Compound & Space group & Case & experiment & Theory & Remark & Result \\
\hline
CaLa$_3$Se$_4$ & Pm$\bar{3}$m & Se$_\text{Ca}^{0}$, 32-atom cell & - & BEEF-vdW & - & average DOS within approximately ±0.4 eV of the Fermi level 0.466 states/eV per atom \\
SrIr$_4$Ga$_2$Ge$_4$ & - & (001) film, about 9 Å thick (on the ordered crystal's own axes), with Pb for the outermost Ge & - & r2SCAN & - & average DOS within approximately ±0.2 eV of the Fermi level 0.356 states/eV per atom \\
Cd$_3$Zn$_4$S$_7$ & Cm & Va$_\text{Zn}^{0}$ (site 2 of 4), 28-atom cell, from the pure elements & - & SevenNet-l3i5+D3(BJ) (machine-learned potential) & - & defect formation enthalpy ΔH$_f$ 3.8 eV \\
TiTaNbMo$_5$ & Immm & - & - & PBEsol & - & average DOS within approximately ±0.4 eV of the Fermi level 0.786 states/eV per atom; mixing energy relative to TiTa$_2$Mo$_5$ and TiNb$_2$Mo$_5$ in the I4/mmm structure 0.203 meV atom⁻¹ \\
AcOCl (actinium oxychloride) & P4/nmm & - & - & PBEsol & - & frequency of the highest optical mode at Γ in the computed cell 490.2 cm⁻¹ \\
CsCuBr$_3$ (cesium copper tribromide) & I4/mmm & (100) facet, 3.7 Å film & bulk CsCuBr3 (orthorhombic, face-sharing octahedral dimers, C2221): band gap = 1.8 eV (powder, 300 K, diffuse reflectance UV-Vis) & HSE06 & - & computed bandgap 0.7 eV \\
LaPt$_6$Ga$_4$ & P$\bar{6}$m2 & Hg$_\text{Ga}$ (9-fold site), 1 in 12 & - & HSE06 & - & average DOS within approximately ±0.4 eV of the Fermi level 0.344 states/eV per atom \\
MgNbOsGa & F$\bar{4}$3m & - & - & LDA & - & electron effective mass m* 0.33 m_e \\
Ta$_6$CrRu(100) slab & I4/mmm & 11.2 Å film & - & r2SCAN+rVV10 & - & surface energy σ 3.2 J m-2 \\
Ba4Sr4Ca5 & I4/m & (101) surface, 5.5 Å film & - & HSE06 & - & work function φ 2.4 eV \\
ZrPtSe$_2$Te$_2$ & P$\bar{3}$m1 & vanadium incorporated on the Pt sublattice, 1 in 4 & - & HSE03 & - & net spin magnetisation per cell 1.183 μ_B; largest atomic spin magnetic moment 1.749 μ_B \\
Nb$_3$Mo$_5$ & Im$\bar{3}$m & Va$_\text{Nb}^{0}$, 32-atom cell & - & HSE06 & - & average DOS within approximately ±0.4 eV of the Fermi level 0.580 states/eV per atom \\
Ti$_3$Co$_2$Al(110) slab & P4/mmm & 4.0 Å film & - & PBEsol & - & work function φ 4.1 eV \\
TiHf$_2$NbC$_4$(11$\bar{2}$0) slab & R3m & 8.0 Å film & - & PBEsol & - & average DOS within approximately ±0.2 eV of the Fermi level 0.332 states/eV per atom \\
NbPd & - & (100) film, about 9 Å thick (on the ordered crystal's own axes), with Ta for the outermost Nb & - & PBEsol & - & computed bandgap 0.0 eV \\
AlN & F-43m & Hf substituting for Al, 12.5% Hf & undoped AlN (zincblende, F-43m): band gap = 5.34 eV & TASK & - & computed largest energy gap near the Fermi level 4.343 eV; computed energy gap between occupied and unoccupied states 0.000 eV \\
Cs$_2$HgF$_5$ & P4/mmm & Al$_\text{Hg}$, 1 in 4 & - & PBEsol & - & average DOS within approximately ±0.4 eV of the Fermi level 0.319 states/eV per atom \\
Al$_2$O$_3$ (alumina) & C2/c & (001) facet, 11.6 Å film & bulk Al2O3 (α, R-3c): band gap = 8.8 eV (direct) & sX-LDA & - & computed bandgap 5.3 eV \\
MgAg$_6$Al & P4/mmm & Va$_\text{Al}^{0}$, 32-atom cell & - & MS1 & - & average DOS within approximately ±0.4 eV of the Fermi level 0.288 states/eV per atom \\
Cu$_2$ZrTe$_3$ & C2/m & - & - & MACE-MPA-0 (machine-learned potential) & - & formation energy from the elements -0.5 eV/atom \\
Al3As2Sb & Pm & Sn substituting for Al (site 4 of 6), 1 in 12 & - & PBEsol+D3(BJ) & - & computed largest energy gap near the Fermi level 0.220 eV; computed energy gap between occupied and unoccupied states 0.000 eV \\
Pb$_2$SnS$_3$(010) slab & Pmmn & 12.4 Å film & - & BLYP & - & conduction band minimum below the vacuum level 2.8 eV \\
Ga$_2$S$_2$Te & I4$_1$md & Li$_\text{Ga}$, 1 in 12 & - & r2SCAN & - & cell length a 7.230 Å; c-axis length 10.23 Å; mean distance between the dopant and its 4 nearest neighbours 2.493 Å; atomic volume change ΔΩ/Ω$_0$ 2.614 % \\
HgGeF$_6$ & R$\bar{3}$ & Va$_\text{F}^{0}$, 32-atom cell, from the pure elements & - & HSE06 & doubtful: it includes the strain energy of another functional's geometry & defect formation enthalpy ΔH$_f$ 4.2 eV \\